When Th3IrPt2Al3 (P-62m) is calculated with DFT (PBEsol), the volume per atom is 20.6 Å³/atom.
We ran DFT (r2SCAN) on Sc2Mg3Ru (P4/mmm) and found that its volume per atom is 21.0 Å³/atom.
When Ba2CdAs2 (Cmc2_1) is calculated with DFT (r2SCAN), the volume per atom is 32.9 Å³/atom. As measured, Ba2CdAs2 (Cmc21) has a volume of 32.18 Å³/atom (150 K, diffraction).
We ran hybrid DFT (HSE06) on cotunnite-type CaCl2 (Pnma) and found that its volume per atom is 24.0 Å³/atom. Measurements on CaCl2 (Pnnm) find a volume of 28.09 Å³/atom (diffraction).
When RaMoO4 (I4_1/amd) is calculated with DFT (r2SCAN), the volume per atom is 20.4 Å³/atom.
We ran DFT (r2SCAN) on La2NBr2F (Ibam) and found that its volume per atom is 22.3 Å³/atom.
We ran r²SCAN+rVV10 on KI (Pm-3m) and found that its volume per atom is 38.1 Å³/atom. In the lab, KI (Fm-3m) shows a volume of 43.78 Å³/atom (diffraction).
When Cu2CdGeS4 (Pc) is calculated with r²SCAN+rVV10, the volume per atom is 19.6 Å³/atom. In experiments on Cu2CdGeS4 (Pmn21), the volume is 19.85 Å³/atom (diffraction).
We ran r²SCAN+rVV10 on K3PdH3 (P4/mmm) and found that its volume per atom is 20.7 Å³/atom. Experiment gives K3PdH3 (P42/mnm) a volume of 21.54 Å³/atom (diffraction).
We ran HSE06+D3 on Cd2P2Se6 (R-3) and found that its volume per atom is 23.4 Å³/atom.
When Li2MgGeO4 (C2/m) is calculated with DFT (PBEsol), the volume per atom is 8.7 Å³/atom.
When MgCuIn (F-43m) is calculated with DFT (r2SCAN), the volume per atom is 20.0 Å³/atom.
When LuYSnC (P6_3mc) is calculated with DFT (r2SCAN), the volume per atom is 21.5 Å³/atom.
We ran r²SCAN+rVV10 on Zr3Ni3Sb4 (I-43d) and found that its volume per atom is 18.6 Å³/atom. In experiments on Zr3Ni3Sb4 (I-43d), the volume is 18.60 Å³/atom (295 K, diffraction).
We ran r²SCAN+rVV10 on CsBr3 (Pnma) and found that its volume per atom is 37.9 Å³/atom.
We ran r²SCAN+rVV10 on TlTcO4 (P21/c) and found that its volume per atom is 16.8 Å³/atom.